Calculated properties

r2SCAN run on orthorhombic TiVMo2N2 (space group Imm2, no. 44) finished: lattice constant a = 4.200 Å, unit-cell edge length b = 4.204 Å, unit-cell edge length c = 7.772 Å, calculated density = 7.712 g cm⁻³, mean nearest-neighbour distance = 2.066 Å
r2SCAN run on tetragonal Nb3In (space group P4/mmm, no. 123) finished: lattice constant a = 3.434 Å, unit-cell edge length c = 6.395 Å, calculated density = 8.667 g cm⁻³, mean nearest-neighbour distance = 2.872 Å, average distance from Nb to its 9 nearest neighbors = 2.899 Å
r2SCAN run on tetragonal ordered PdNiGe0.5Si0.5 (space group P4mm, no. 99) finished: lattice constant a = 3.570 Å, unit-cell edge length c = 6.135 Å, calculated density = 9.150 g cm⁻³, mean nearest-neighbour distance = 2.341 Å, average distance from Pd to its 13 nearest neighbors = 2.807 Å
PBEsol run on CsCl-type LiPd (space group Pm-3m, no. 221) finished: lattice constant a = 2.940 Å, calculated density = 7.411 g cm⁻³, mean nearest-neighbour distance = 2.546 Å, average distance from Li to its 8 nearest neighbors = 2.546 Å [experiment: a = 2.977 Å (diffraction)]